Calculated properties

CdGePBi (R3m)
functional: DFT-r2SCAN
heat of formation: 0.10 eV/atom

SnTiPb2O6 (Fm-3m), ε_[110] = -2%, uniaxial
functional: MACE-MPA-0 (machine-learned potential)
V/N: 13.2 Å³/atom

V2O5 (P2/m), at 5 GPa
functional: PBE+U
V/N: 12.6 Å³/atom
lab value: V2O5 (Pmmn) at ambient pressure: volume = 12.65 Å³/atom (diffraction)

AlGaPSb (Pmm2), +1% equibiaxial strain in (010)
functional: DFT-PBEsol
remark: without LO-TO splitting
ω_max(Γ): 391 1/cm

ZnHgTe2 (P3m1)
functional: DFT-PBEsol
remark: without LO-TO splitting
ω_max(Γ): 174 1/cm

V2Nd2O7 (Fd-3m)
functional: DFT-PBEsol
unit cell dimension a: 10.10 Å
volumetric mass density: 6.469 g/cm3
mean nearest-neighbor separation: 2.003 Å

Al3GaO6 (R3), +1.5% (0001) biaxial strain, out-of-plane dimension fixed
functional: DFT (LDA)
lowest q = 0 optical phonon frequency ν_opt (minus sign if imaginary): 212.6 1/cm

demicheleite-(Br) (bismuth sulfide bromide), -3% equibiaxial strain in (100)
functional: HSE06@PBE
computed energy band gap: 2.48 eV
lab value: unstrained BiSBr (SbSI type, Pnma): band gap = 1.88 eV

ε-SnCu3 (Pmmn), 3 GPa
functional: DFT-PBE
unit cell dimension a: 4.304 Å
unit-cell edge length b: 5.474 Å
unit cell dimension c: 4.843 Å
volumetric mass density: 9.004 g/cm3
mean nearest-neighbor separation: 2.624 Å
min. NN distance for Sn: 2.718 Å
lab value: SnCu3 (Pmmn): a = 4.32, b = 5.49, c = 4.74 Å (diffraction, on the paper's own axes); SnCu3 (orthorhombic Cu3Ti type, Pmmn) at ambient pressure: density = 8.9 g/cm³

In2O2BrI (P4mm)
functional: PBE+D3(BJ)
heat of formation: -1.13 eV/atom

NiCo3 (P2/m), ε_[001] = +1.5%, uniaxial
functional: DFT-PBEsol
density of electronic states g(E) within roughly 0.2 eV on either side of the Fermi level: 0.867 states/eV per atom
spin polarisation of the electronic states near the Fermi level: -65.12 %
maximum local spin moment: 1.656 μ_B
strain energy per atom: 2.812 meV per atom
applied uniaxial stress (σ > 0 for tension): 5.764 GPa

AuCsC2N2 (R-3)
functional: DFT-r2SCAN
volumetric mass density: 3.702 g/cm3
mean nearest-neighbor separation: 1.637 Å
unit cell dimension a: 8.081 Å
unit cell dimension c: 27.26 Å
mean distance between the cesium site and the 6 closest atoms: 3.195 Å